Calculated properties

At the PBEsol level, Rh5Ge3 (Cmmm) shows an atomic volume of 13.7 Å³/atom.
According to rVV10, ZrHf2S4Se2 (P3m1) has an atomic volume of 23.8 Å³/atom.
According to r2SCAN+SOC, Pt2Re (Cmcm) has an atomic volume of 14.9 Å³/atom.
At the rVV10 level, AsSe2S3F (P1) shows an atomic volume of 24.1 Å³/atom.
At the PET-MAD-S 1.6 (machine-learned potential) level, Cu2ZnSnSe3Te (Cm) shows an atomic volume of 24.5 Å³/atom.
According to PBEsol, TiHfN2 (P-3m1) has an atomic volume of 10.4 Å³/atom.
In the lab, GaIr (Pm-3m) shows a volume of 13.55 Å³/atom (diffraction). At the PBEsol level, CsCl-type GaIr shows an atomic volume of 13.8 Å³/atom.
According to PBEsol, ZnCu5Se (P4/mmm) has an atomic volume of 13.4 Å³/atom.
At the HSE06+D3(BJ) level, GaAlSSe2 (Cm) shows an atomic volume of 20.9 Å³/atom.
According to r2SCAN, SnTiSr2O6 (I4/m) has an atomic volume of 12.6 Å³/atom.
According to HSE06, Zn3Hg2S2Te3 (R3m) has an atomic volume of 27.6 Å³/atom.
According to MACE-MPA-0 (machine-learned potential), NiIrMnV (Pmmm) (+2% uniaxial strain along [100]) has an atomic volume of 12.8 Å³/atom.
According to r2SCAN, MgB (R-3m) has an atomic volume of 12.6 Å³/atom.
At the PBEsol level, Ag4AuRh (Pmmm) shows an atomic volume of 16.2 Å³/atom.
According to rMS-RPBEl, VGe2 (vanadium digermanide) (I4/mmm) has an atomic volume of 14.5 Å³/atom.
At the SCAN+rVV10 level, Zr4Si4SeS3 (I4mm) shows an atomic volume of 17.4 Å³/atom.
At the PET-OMat-S (machine-learned potential) level, IrAuS2 (R-3m) shows an atomic volume of 19.6 Å³/atom.
According to OFR2, LaZn2Ca (Fm-3m) has an atomic volume of 24.5 Å³/atom.
In experiments on Pt3Ti (Pm-3m), the volume is 14.80 Å³/atom (diffraction). At the LDA level, L12 Pt3Ti (Pm-3m) shows an atomic volume of 14.5 Å³/atom.
According to PET-OMat-S (machine-learned potential), Sc3In2Al2N7 (R-3m) (-1% biaxial strain in the (0001) plane) has an atomic volume of 10.9 Å³/atom.
According to PBEsol, WNiCu2 (P4mm) has an atomic volume of 12.2 Å³/atom.
At the PET-OMat-S (machine-learned potential) level, AlBP2 (Pmn21) (+0.75% uniaxial strain along [100]) shows an atomic volume of 16.0 Å³/atom.
At the PBEsol level, ZnSc3N (P63/m) shows an atomic volume of 16.9 Å³/atom.
At the vdW-DF-cx level, Na3AgBr3I (Pm-3m) shows an atomic volume of 27.4 Å³/atom.
According to GFN1-xTB (tight binding), GeSi4 (I-4m2) (at 0.5 GPa) has an atomic volume of 22.3 Å³/atom.
Experimentally, Cu2GeSe3 (Cc) has a volume of 21.48 Å³/atom (293 K, diffraction). According to LDA, orthorhombic copper germanium selenide has an atomic volume of 20.7 Å³/atom.
According to HSE12, ZrIn2MgN4 (I-42m) has an atomic volume of 14.7 Å³/atom.
Experimentally, Ga4Sr (I4/mmm) has a volume of 21.19 Å³/atom (diffraction). At the HSE06 level, Ga4Sr (Fmmm) shows an atomic volume of 21.3 Å³/atom.
At the SevenNet-0 (machine-learned potential) level, Sn2Ge9Pb (P3m1) shows an atomic volume of 27.5 Å³/atom.
According to r2SCAN+D3(BJ), WNbS3Te (P3m1) has an atomic volume of 20.3 Å³/atom.
In the lab, unstrained MoP (P-6m2) shows a volume of 14.35 Å³/atom (diffraction). At the WC level, WC-type molybdenum monophosphide (+0.5% biaxial strain in the (0001) plane) shows an atomic volume of 14.4 Å³/atom.
At the mBEEF level, SrMg3S4 (P4/mmm) shows an atomic volume of 20.5 Å³/atom.